Simulation summary

With HSE, we obtain for the (100) surface of Ag2CdSiS4 (space group I-42m) (13.8 Å film) a calculated energy gap of 1.70 eV. Measurements on bulk Ag2CdSiS4 (Pmn21) find a band gap of 2.56 eV (powder, diffuse reflectance).
With HSE, we obtain for the (001) surface of rock-salt ThN (space group Fm-3m) (10.2 Å film) a calculated energy gap of 0.00 eV.
With HSE, we obtain for the (110) surface of HfTiTe4 (space group Imma) (5.5 Å film) a calculated energy gap of 0.91 eV.
Calculations on monoclinic Pb6SeS2Br6 (space group C2/m) with HSE yield a calculated energy gap of 2.09 eV.